DFT results

Within r2SCAN, Pb₂ZrSnO₆ (space group #25) ([100] axis strained uniaxially by +1.5%) is found to have a strain energy of 1.938 meV atom⁻¹ and a stress along the uniaxial loading direction (positive for tension) of 3.078 GPa.
ordered InP₀.₅Sb₀.₅ (space group #115) was studied in PBE, where its electronic density of states near the Fermi level (within about 0.2 eV) equals 0.406 states/eV per atom.
Within GW (G0W0 from PBEsol), 4H diamond (C) (space group P63/mmc) (-0.8% uniaxial strain along [0001]) is found to have a theoretical electronic band gap of 5.72 eV. In the lab, unstrained C (phase not stated) shows a band gap of 5.47 eV (indirect).
In3Al5Sb8 (space group Cm) was studied in BLYP+D3, where its average electron effective mass equals 0.06 mₑ.
Within PBE+U, Rb₂Pd₃MnO₆ (space group #166) is found to have a maximum local spin moment of 3.290 μ_B.
Li₁₃Al₅ (space group #164) was studied in r2SCAN+SOC (remark: doubtful: it includes the strain energy of another functional's geometry), where its heat of formation equals -0.11 eV per atom.
Within MACE-MPA-0 (machine-learned potential), Fe₂Co₃Ni₃ (space group #99) is found to have an elastic constant C44 of 119.0 GPa.
hexagonal-diamond Ge ((0001) in-plane biaxial strain of -3%) was studied in GFN1-xTB (tight binding), where its atomic volume equals 23.4 Å^3/atom. Experimentally, unstrained Ge (Fd-3m) has a volume of 22.63 Å³/atom (diffraction).
Within PBEsol, K₃Sr (space group #221) is found to have a heat of formation of 0.12 eV per atom.
Within PET-MAD-S 1.6 (machine-learned potential), B2 TiZn ((001) in-plane biaxial strain of +1.6%) is found to have an atomic volume of 15.4 Å^3/atom.
Nb₃WO₈ (space group #10) was studied in PBE, where its electronic density of states near the Fermi level (within about 0.4 eV) equals 0.438 states/eV per atom.
Within PBEsol, a 2D sheet of Bi₃SbTe₆ (isotropic in-plane strain of +2.4%) is found to have a theoretical electronic band gap of 0.60 eV.